DFT results

Q: What does MACE-MPA-0 (machine-learned potential) give for TiPd3SiGe (P-6m2)?
A: The atomic volume is 15 A^3/atom.

Q: What does hybrid DFT (HSE06) give for Li$_2$Se$_2$Sr (I4$_1$/amd)?
A: The calculated E$_{gap}$ is 3.3 eV.

Task: estimate the DFT (PBEsol) result for CdMgSeTe (R3m) (under biaxial strain of +2% in the (10$\bar{1}$0) plane, other dimensions fixed).
Answer: strain energy per atom 6.513 meV/atom and mean in-plane stress (negative in compression) 1.772 GPa

Task: estimate the hybrid DFT (HSE06) result for LaTeSe2O (P4/nmm) (+2.25% biaxial strain in the (001) plane).
Answer: calculated E$_{gap}$ 0.0 eV

Task: estimate the WC result for CuO$_3$Y (R$\bar{3}$c) (ε$_{biax}$ = +1.6% in the (0001) plane).
Answer: atomic volume 11 A^3/atom

Task: estimate the M06-SX result for I$_5$P (P4/nmm) (under 2 GPa pressure).
Answer: calculated E$_{gap}$ 0.0 eV

Q: What does DFT-LDA give for Ag2CuAsSe4 (Fmm2)?
A: The density of states N(E) averaged over approximately E$_F$ ± 0.4 eV is 0.467 states/eV per atom.

Q: What does SevenNet-0 (machine-learned potential) give for CdO$_{10}$V$_4$ (Amm2) (uniaxial [001] strain of -0.75%)?
A: The atomic volume is 16 A^3/atom.

Task: estimate the hybrid DFT (HSE06) result for Ti3Pd2PtIn3 (P-62m) (+3.6% uniaxial strain along [0001]) (remark: doubtful).
Answer: atomic volume 18 A^3/atom

Q: What does DFT (PBEsol) give for P3Cl14Br (I4/m) (-2% uniaxial strain along [110])?
A: The average electron effective mass is 0.56 m0.

Task: estimate the DFT (PBEsol) result for Li3N (P6/mmm) (remark: doubtful).
Answer: ε(0) 11
In the lab, it shows a static permittivity of 6 (along c, infrared reflectivity).

Q: What does MACE-MPA-0 (machine-learned potential) give for Ca2Ti2O5 (Pmmm)?
A: The atomic volume is 13 A^3/atom.

Q: What does DFT (PBEsol) give for As$_2$Tl (P6/mmm)?
A: The density of states N(E) averaged over approximately E$_F$ ± 0.2 eV is 0.440 states/eV per atom and the ⟨v$_F$⟩ is 10.27 10⁵ m/s.

Task: estimate the DFT-LDA result for Ni$_2$NpSi$_2$ (I4/mmm).
Answer: density of states N(E) averaged over approximately E$_F$ ± 0.4 eV 1.727 states/eV per atom and maximum site-projected spin moment 3.277 Bohr magnetons

Task: estimate the DFT (PBEsol) result for CoPdSi2 (Pmc21).
Answer: heat of formation -0.6 eV per atom

Task: estimate the DFT (r2SCAN) result for potarite (HgPd) (P4/mmm).
Answer: atomic volume 18 A^3/atom
In the lab, it shows a volume of 16.95 Å³/atom (diffraction).

Q: What does hybrid DFT (HSE06) give for GeIr (Pnma)?
A: The density of states N(E) averaged over approximately E$_F$ ± 0.4 eV is 0.389 states/eV per atom, the Voigt–Reuss–Hill shear modulus is 59.50 GPa, the Young's modulus E in the Hill approximation is 161.1 GPa, the Poisson's ratio (Voigt–Reuss–Hill average) is 0.354, the longitudinal wave velocity of the polycrystalline aggregate is 4.292 km/s and the polycrystalline shear wave velocity is 2.041 km/s.

Q: What does DFT (r2SCAN) give for BiPd$_8$Si$_2$ (C2/m)?
A: The heat of formation is -0.5 eV per atom.

Task: estimate the TM result for N$_4$Nb$_2$TiV (P3m1) (remark: doubtful: it includes the strain energy of another functional's geometry).
Answer: heat of formation -1.3 eV per atom

Task: estimate the DFT (PBEsol) result for GaLi$_2$Se$_4$Tl (Aem2).
Answer: crystal density 5.015 g/cm^3, avg. NN distance r$_{NN}$ 2.443 Å, length of lattice vector a 8.367 Å, lattice constant b 8.467 Å and c-axis length 11.29 Å

Task: estimate the DFT (PBEsol) result for Ba$_4$Hf$_3$O$_{11}$Ti (P4mm).
Answer: atomic volume 15 A^3/atom

Task: estimate the DFT (PBEsol) result for Mo$_3$Pt$_5$ (Pmm2) (uniaxial [100] strain of +3.6%).
Answer: density of states N(E) averaged over approximately E$_F$ ± 0.2 eV 0.872 states/eV per atom, strain energy per atom 14.46 meV/atom and stress along the uniaxial loading direction (positive for tension) 8.729 GPa

Task: estimate the hybrid DFT (HSE06) result for CaMgO$_4$ (P2$_1$/c) (ordered P$\bar{1}$ structure with 67% unlike-atom pairs).
Answer: length of lattice vector a 5.058 Å, lattice constant b 5.176 Å, c-axis length 5.108 Å, crystal density 3.188 g/cm^3 and avg. NN distance r$_{NN}$ 1.708 Å

Task: estimate the r2SCAN+rVV10 result for TiSnS2Se2 (C2/m) (+1.6% biaxial strain in the (100) plane, other dimensions held).
Answer: calculated E$_{gap}$ 0.0 eV

Task: estimate the rev-vdW-DF2 result for PtSe$_3$TeZr (Pm).
Answer: atomic volume 24 A^3/atom

Task: estimate the hybrid DFT (HSE06) result for O$_4$SnSr$_2$ (P4$_2$/ncm) (uniaxial [001] strain of -1%).
Answer: atomic volume 15 A^3/atom

Q: What does RPA@r2SCAN give for BGaIr$_2$ (Cmcm)?
A: The heat of formation is -0.3 eV per atom.

Task: estimate the MS-B86bl result for Cu$_8$Si (I4/mmm) (remark: doubtful: it includes the strain energy of another functional's geometry).
Answer: heat of formation 0.0 eV per atom

Q: What does DFT (r2SCAN) give for N$_5$Ti$_4$ (I4/m) (sheared by +5.4% between the [110] and [001] axes) (remark: doubtful: two programs disagree under PBEsol)?
A: The k at 589 nm is 1.699.

Task: estimate the MACE-MPA-0 (machine-learned potential) result for Cr2Mo5 (C2/m) (remark: without LO-TO splitting).
Answer: highest phonon wavenumber at q = 0 (without LO–TO splitting) 252 1/cm

Q: What does PBE0 give for AgCs$_5$O$_2$Te (P4/mmm)?
A: The atomic volume is 40 A^3/atom.

Task: estimate the DFT-LDA result for LiO$_2$Y (P6$_3$/mmc).
Answer: atomic volume 14 A^3/atom
Experimentally, LiO2Y (P21/c) has a volume of 12.87 Å³/atom (diffraction).